First-principles data

Task: estimate the PET-OMAD-S+D3(BJ) (machine-learned potential) result for the (010) surface plane of monoclinic PdZrSrTe₃ [#11] (t_film = 8.2 Å).
Answer: surface energy 1.1 J/m2

Experiment gives CdI2 (P63mc) a smallest direct gap of 3.8 eV (at an unstated temperature, by optical reflectivity, on a single crystal).
Task: estimate the LDA+SOC result for an atomically thin sheet of 2H-cadmium(II) iodide (1-layer slab).
Answer: calculated smallest direct gap 2.277 eV